* AlN (Fm-3m): r²SCAN+D3(BJ) calculated band gap 5.67 eV [expt.: AlN (phase not stated): band gap = 6.2 eV (298 K, second group's measurement, ±0.1 eV, optical absorption)]
* chalcopyrite CuGaSe2(110) slab, t_film = 4.0 Å: PBE calculated band gap 1.80 eV [expt.: bulk CuGaSe2 (I-42d): band gap = 1.6 eV]
* orthorhombic PbCl2(010) slab, t_film = 6.7 Å: HSE06@PBE calculated band gap 3.62 eV [expt.: bulk PbCl2 (orthorhombic, Pnma): band gap = 4.86 eV (5 K, from n=1 and n=2 excitons, assumed hydrogenic, exciton series)]
* orthorhombic InGa2PAs2 (Imm2, no. 44): PBE calculated band gap 0.24 eV
* La2TaAsO8 (Cm): r2SCAN calculated band gap 2.70 eV
* α-CdSO4: r²SCANh+D4 calculated band gap 5.03 eV
* tetragonal PbSnO2 (P4mm, no. 99), nanosheet, 1 ML: HSE06 calculated band gap 3.29 eV
* Ta2O5 (Cmmm), (010) surface, 13.0 Å film: r2SCAN calculated band gap 1.38 eV [expt.: bulk Ta2O5 (phase not stated): band gap = 3.85 eV (crystalline)]
* ZnSiN2 (P3m1), (11-20) surface, 6.1 Å film: HSE06@PBE calculated band gap 2.74 eV
* WSSe (R3m), sheet, 2 layers: r²SCAN+rVV10 calculated band gap 1.21 eV [expt.: WSSe (R3m): optical gap = 1.84 eV (film, 1 layer, photoluminescence band centre)]
* wurtzite GaN: HSE06@PBE calculated band gap 2.93 eV [expt.: band gap = 3.39 eV (2H, direct)]
* trigonal MgSn2Br6(10-10) slab (P-31m, no. 162), t_film = 12.3 Å: PBEsol calculated band gap 2.01 eV
* rhombohedral Sb2Te3 (R-3m, no. 166), nanosheet, 1 ML: PBE+D3(BJ) calculated band gap 0.75 eV [expt.: bulk Sb2Te3 (rhombohedral, R-3m): band gap = 0.3 eV]
* MgZnO2, slab model of the (11-20) surface, parent-cubic {110} orientation, thickness of about 8 Å, with replacement of the outermost magnesium by germanium: PBEsol calculated band gap 2.19 eV
* K8Sb5P (Cm): PBE+D3(BJ) calculated band gap 0.00 eV
* monoclinic Ge3SiO8 (C2, no. 5): PBE calculated band gap 3.61 eV